First-principles data

hexagonal tungsten(IV) selenide (#187), +5.4% shear deformation between [11-20] and [1-100] by rev-vdW-DF2 → direction-averaged hole mass mh (harmonic mean) 0.993 m0, ΔE vs. the undeformed cell 14.41 meV atom⁻¹, tangential stress 4.008 GPa; vs measured: WSe2 (monolayer, P63/mmc): hole mass 0.45 m_e (monolayer, temperature dependence of Shubnikov-de Haas oscillation amplitude)
monoclinic C₆H₉N₃S₂ (#4) by DFT (LDA) (remark: doubtful) → direction-averaged hole mass mh (harmonic mean) 3.155 m0
monoclinic IrNTe (#14) by vdW-DF2 (remark: doubtful) → direction-averaged hole mass mh (harmonic mean) 0.728 m0
orthorhombic Cs₃KRb₂O₆ (#44), -1.2% (001) biaxial strain by DFT-r2SCAN → direction-averaged hole mass mh (harmonic mean) 2.006 m0, ΔE vs. the undeformed cell 1.444 meV atom⁻¹, average of the two in-plane principal stresses (tension taken as positive) -0.653 GPa
hexagonal WO3 (P6/mmm), +1% biaxial strain in the (11-20) plane by DFT (LDA) (remark: doubtful) → direction-averaged hole mass mh (harmonic mean) 1.752 m0
tetragonal BaCuSeF (#129), in the unit cell of SrCuSeF by r2SCAN+D3(BJ) → direction-averaged hole mass mh (harmonic mean) 0.683 m0
CO2 (Pnma) by DFT (LDA) → direction-averaged hole mass mh (harmonic mean) 4.195 m0
monoclinic Y₄N₂STe₂ (#12) by DFT-r2SCAN → direction-averaged hole mass mh (harmonic mean) 0.385 m0
triclinic C₁₈H₁₅IF₃NO (#1) by HSE06+D3(BJ) (remark: doubtful) → direction-averaged hole mass mh (harmonic mean) 3.095 m0
rhombohedral CBrAs (#160) by DFT (LDA) → direction-averaged hole mass mh (harmonic mean) 0.706 m0, elastic constant C11 15.76 GPa, elastic constant C12 9.16 GPa, elastic constant C13 -0.11 GPa, elastic constant C33 60.01 GPa
CuPN2 (I-42d), -2.4% uniaxial strain along [001], other dimensions held by DFT-r2SCAN → direction-averaged hole mass mh (harmonic mean) 2.075 m0, median energy of optical transitions 8.612 eV, ΔE vs. the undeformed cell 6.693 meV atom⁻¹, tension-positive uniaxial stress -8.844 GPa
Ta3N5 (Cmcm), -1.5% uniaxial strain along [001] by DFT-PBEsol (remark: doubtful) → direction-averaged hole mass mh (harmonic mean) 0.456 m0
monoclinic C₂₀H₁₂I₂N₄O₄ (#9) by DFT (LDA) → direction-averaged hole mass mh (harmonic mean) 1.382 m0
monoclinic C₆H₈N₈O₈ (#12) by rVV10 → direction-averaged hole mass mh (harmonic mean) 1.260 m0
orthorhombic Na₂MnS₂ (#72) by DFT-r2SCAN (remark: not the ground state) → direction-averaged hole mass mh (harmonic mean) 0.938 m0, Voigt–Reuss–Hill shear modulus 13.98 GPa, aggregate Young's modulus Y (VRH) 36.78 GPa, largest single-site spin moment (m_max) 4.321 μ_B, Poisson's ratio νH in the Hill approximation 0.316, polycrystalline longitudinal elastic wave velocity vl 4.562 km/s
tetragonal In₂B₃N₅ (#119) by SCAN+rVV10 (remark: doubtful) → direction-averaged hole mass mh (harmonic mean) 0.493 m0
rhombohedral RbCN (#160) by BEEF-vdW → direction-averaged hole mass mh (harmonic mean) 2.936 m0
orthorhombic ordered In₀.₁₂₅Ga₀.₆₂₅Al₀.₂₅P₀.₂₅As₀.₇₅ (#42), -4.5% (001) biaxial strain by DFT-PBEsol → direction-averaged hole mass mh (harmonic mean) 0.147 m0, ΔE vs. the undeformed cell 35.84 meV atom⁻¹, average of the two in-plane principal stresses (tension taken as positive) -5.861 GPa
triclinic C₄H₁₀Se (#1) by optB88-vdW → direction-averaged hole mass mh (harmonic mean) 5.030 m0
triclinic C₂₀Cl₁₄N₄ (#2), pressurized to 3 GPa by DFT (LDA) → direction-averaged hole mass mh (harmonic mean) 2.938 m0
C9H5N (P-1), -1.5% biaxial strain in the (010) plane by r2SCAN+D3(BJ) (remark: doubtful) → direction-averaged hole mass mh (harmonic mean) 3.327 m0
KRhGeS4 (Imma) by DFT-PBEsol (remark: doubtful) → direction-averaged hole mass mh (harmonic mean) 1.577 m0
bromoform (CHBr₃) (#173), pressurized to 8 GPa by DFT-r2SCAN (remark: doubtful) → direction-averaged hole mass mh (harmonic mean) 0.781 m0
rhombohedral ordered Mg₀.₅Cd₀.₅Se₀.₅Te₀.₅ (#160) by DFT-PBEsol → direction-averaged hole mass mh (harmonic mean) 0.246 m0, Voigt–Reuss–Hill shear modulus 13.96 GPa, aggregate Young's modulus Y (VRH) 37.77 GPa, elastic constant C11 67.62 GPa, elastic constant C12 34.32 GPa